First-principles data

| formula | symmetry | case | theory | remark | result | experiment |
|---|---|---|---|---|---|---|
| alpha-AlCuCl₄ | - | under uniaxial strain of +0.5% in the [001] direction | PBE+D3(BJ) | - | computed E_g^dir 2.730 eV | unstrained AlCuCl4 (P-42c): optical gap = 4.3 eV (powder, diffuse reflectance edge) |
| Sr2HfZrO6 | P4/m | - | MACE-MPA-0 (machine-learned potential) | without LO-TO splitting | highest phonon wavenumber at q = 0 (without LO–TO splitting) 746 cm-1 | - |
| Sn2Si3C5 | Cm | -2.4% uniaxial strain along [010] | DFT-PBE | - | elastic strain energy 8.063 meV per atom; tension-positive uniaxial stress -8.468 GPa | - |
| Al₄Ni₂NbTa | Cm | (001) biaxial strain, ε = +1.5% | DFT-PBEsol | - | mean atomic volume 14.5 Å3/atom | - |
| Al₃As₂Sb | P3m1 | - | DFT-r2SCAN | - | elastic tensor component C13 33.54 GPa; elastic tensor component C33 138.1 GPa; elastic tensor component C44 34.93 GPa; Poisson's ratio (Hill) 0.253; Vickers hardness H_V from an empirical formula 5.996 GPa; polycrystalline longitudinal sound velocity 5.545 km/s | - |
| SnS₂ | - | sheet | MS2 | - | conduction band minimum below the vacuum level 5.00 eV | - |
| GaInN₂ | P3m1 | - | DFT (LDA) | without LO-TO splitting | highest phonon wavenumber at q = 0 (without LO–TO splitting) 663 cm-1 | - |
| NbTaCN | P3m1 | - | DFT-PBEsol | - | E_form -0.83 eV atom⁻¹ | - |
| EuGe2-type BaSi₂ | - | strained +4.5% in shear between [112̄0] and [0001] | DFT-PBE | - | computed energy gap 0.00 eV | unstrained BaSi2 (orthorhombic BaSi2 type, Pnma): band gap = 1.3 eV (300 K, indirect) |
| Ta3GeO8 | I-42m | - | MACE-MPA-0 (machine-learned potential) | without LO-TO splitting | highest phonon wavenumber at q = 0 (without LO–TO splitting) 729 cm-1 | - |
| Ni₄Dy₄Ge₅As₂ | I4/mmm | - | DFT-PBE | - | E_form -0.65 eV atom⁻¹ | - |
| Al₂In₂PSb₃ | P3m1 | at the lattice parameters of In₂Ga₂PSb₃ | DFT-PBEsol | - | average nearest-neighbor distance ⟨d_NN⟩ 2.594 Å; ⟨d_NN⟩ (Al site, 4-fold coordination) 2.625 Å | - |